DFT results

PBE+D3 predicts that AlInAsSb (Pm) (uniaxial strain ε = +0.75% along [100]) has a strain energy of 0.385 meV atom⁻¹ and a σ_uniaxial (tensile > 0) of 0.549 GPa.

r2SCAN meta-GGA predicts that TaSiC2 (P3m1) has a formation energy of 0.01 eV/atom.

DFT-LDA gives Nb2TaSrO6 (Amm2) a N(E) within ~0.2 eV of EF of 0.315 states/eV per atom.

mBJ gives ZnSnO2 (P4mm) (external pressure of 1.5 GPa) (remark: doubtful) an orientationally averaged effective hole mass (harmonic average) of 0.833 mₑ.

PBE+U predicts that Mn2VNa6F18 (P-3m1) has a mean atomic volume of 13.8 Å^3/atom.

PBE+D3(BJ) gives GaInSSe (P3m1) (+4.5% isotropic strain within the (0001) plane) a unit-cell edge length a of 3.984 Å, a c-axis lattice parameter of 15.63 Å, a density of 4.569 g/cc, a mean nearest-neighbour distance of 2.543 Å, a min. Se–1NN distance of 2.537 Å and a first-shell Se bond distance (max.) of 2.646 Å.

DFT (PBEsol) gives kesterite Cu2ZnSnSe4 (I-4) a mean atomic volume of 23.4 Å^3/atom. Experiment gives Cu2ZnSnSe4 (I-42m) a volume of 22.93 Å³/atom (diffraction).

DFT (PBE) gives MnCo2Fe3 (P4/mmm) (keeping the Fe3Co2Pt lattice) a magnetization M of 2.43 μB/atom.

PBE+U gives NiFeMnO4 (Imma) a highest spin moment of any atom of 4.180 Bohr magnetons.

DFT (PBE) predicts that Sr2NBr (R-3m) has a mean atomic volume of 25.1 Å^3/atom. Experimentally, Sr2NBr (R-3m) has a volume of 24.37 Å³/atom (diffraction).

HSE03 gives an isolated sheet of FeI2 (+2.4% equibiaxial in-plane strain) a magnetization M of 1.33 μB/atom.

DFT-LDA gives Al4CuRu (Cmmm) ((100)-plane biaxial strain: +2%, cell clamped out of plane) a calculated Eg of 0.00 eV.